Calculated properties

Q: What does r2SCAN+rVV10 give for Li1 N1 O3 (R-3c, rhombohedral)?
A: The calculated E_g is 3.7 eV.

Task: estimate the r²SCAN result for LaIrAs (I41md).
Answer: calculated E_g 0.0 eV
Experiment gives it a band gap of 0 eV (a metal, no gap).

Task: estimate the DD-RSH-CAM with spin-orbit coupling result for Ba3 Ga3 O14 Si2 Ta1 (P321, trigonal).
Answer: calculated E_g 7.5 eV

Q: What does r2SCAN+rVV10 give for SrMgIn2 (Cmcm)?
A: The calculated E_g is 0.0 eV.

Task: estimate the DD-RSH-CAM with spin-orbit coupling result for TlSe-type TlInSe2.
Answer: calculated E_g 1.0 eV
Measurements on TlInSe2 (I4/mcm) find a band gap of 1.1 eV.

Task: estimate the HSE06+D3 result for Be1 S4 Zn3 (I-42m, tetragonal).
Answer: calculated E_g 4.1 eV

Q: What does HSE give for Cs3 Nd1 O8 P2 (P-3m1, trigonal) (remark: 4f levels left out)?
A: The calculated E_g is 6.4 eV.

Task: estimate the r2SCAN+U result for Cr2 O5 P1 (C2/c, monoclinic).
Answer: calculated E_g 1.1 eV

Q: What does HSE give for Ba2Al2O5 (Pbca)?
A: The calculated E_g is 5.5 eV.

Task: estimate the DD-r2SCANH with spin-orbit coupling result for La2 O2 Te1 (I4/mmm, tetragonal).
Answer: calculated E_g 3.1 eV

Task: estimate the HSE result for Cs4 P2 Se9 (C2/c, monoclinic).
Answer: calculated E_g 2.4 eV

Q: What does GW (G0W0 from r2SCAN) give for Cd1 Ga1 S1 Sb1 (R3m, rhombohedral) (start: r²SCAN)?
A: The calculated E_g is 1.0 eV.

Q: What does r2SCAN0 give for BaSi4O9 (P-6c2)?
A: The calculated E_g is 7.3 eV.

Task: estimate the HSE result for Bi1 Se1 Te1 (C2/m, monoclinic).
Answer: calculated E_g 1.1 eV

Q: What does r²SCAN give for B8 BeTe?
A: The calculated E_g is 0.0 eV.
Experimentally, BeTe (zincblende, F-43m) has a band gap of 2.7 eV.

Task: estimate the HSEsol result for Al1 Ga1 Sb2 (R3m, rhombohedral).
Answer: calculated E_g 1.0 eV

Task: estimate the HSE result for La2Ti2O7 pyrochlore.
Answer: calculated E_g 4.5 eV
When La2Ti2O7 (P21) is measured, the optical gap is 4.0 eV.

Q: What does DD-r2SCANH with spin-orbit coupling give for Cr1 O4 Zn1 (Cmcm, orthorhombic)?
A: The calculated E_g is 4.1 eV.

Task: estimate the HSE result for Cd3InAlO6 (R3m).
Answer: calculated E_g 1.5 eV

Q: What does r²SCAN give for Cl4 Sr1 Zn1 (I41/a, tetragonal)?
A: The calculated E_g is 5.2 eV.

Q: What does DD-RSH-CAM with spin-orbit coupling give for zinc-blende GeSi?
A: The calculated E_g is 0.9 eV.
As measured, Si0.5Ge0.5 (alloy, amorphous) has an optical gap of 1.45 eV (film, hydrogenated a-Si,Ge:H, about 50 at.% Ge, glow discharge, Tauc plot).

Q: What does HSE give for beta-Si3N4?
A: The calculated E_g is 5.8 eV.
Experiment gives Si3N4 (amorphous) a band gap of 5.0 eV (298 K).

Task: estimate the DD-RSH-CAM with spin-orbit coupling result for CdSc2O4 (Fd-3m).
Answer: calculated E_g 5.8 eV

Task: estimate the r²SCAN result for MnZr2Se4 (C2/m).
Answer: calculated E_g 0.0 eV

Task: estimate the r²SCAN result for O3 S1 Zn4 (R3m, rhombohedral).
Answer: calculated E_g 0.0 eV

Task: estimate the r2SCAN+rVV10 result for Be1 Cd4 S5 (I-4, tetragonal).
Answer: calculated E_g 2.0 eV

Task: estimate the r2SCAN0 result for Ca1 O5 Sr4 (I4/m, tetragonal).
Answer: calculated E_g 6.0 eV

Task: estimate the HSE result for GdRuPO (P4/nmm).
Answer: calculated E_g 0.0 eV

Q: What does HSE give for Ba4 O1 P2 (Pbca, orthorhombic)?
A: The calculated E_g is 1.7 eV.

Q: What does r2SCAN+rVV10 give for Sc5 Si1 Te5 (C2/m, monoclinic)?
A: The calculated E_g is 0.0 eV.

Task: estimate the HSE result for C4H7AsO2S2 (Fdd2).
Answer: calculated E_g 4.4 eV

Task: estimate the HSE result for Al1 In1 S2 Se1 (Cmc21, orthorhombic).
Answer: calculated E_g 2.5 eV